Computed values

At the PET-OMat-S (machine-learned potential) level, TiSiGe in C2/m (-1.2% biaxial strain in the (001) plane) shows a strain-induced change in total energy of 2.668 meV atom⁻¹ and a direction-averaged in-plane stress σip (positive for tension) of -2.392 GPa.

In experiments on VN (Fm-3m), the volume is 8.77 Å³/atom (diffraction). At the GGA-PBE level, the vanadium nitride VN in P6₃/mmc shows a volume of 8.6 Å³ per atom.

According to GGA-PBE, intermetallic NiPd in P-3m1 (ε_[1-100] = -2.25%, uniaxial) has a volume of 13.3 Å³ per atom.

At the LAK level, WSO₆ in P4mm (remark: doubtful: it includes the strain energy of another functional's geometry) shows an E_f of -1.43 eV per atom.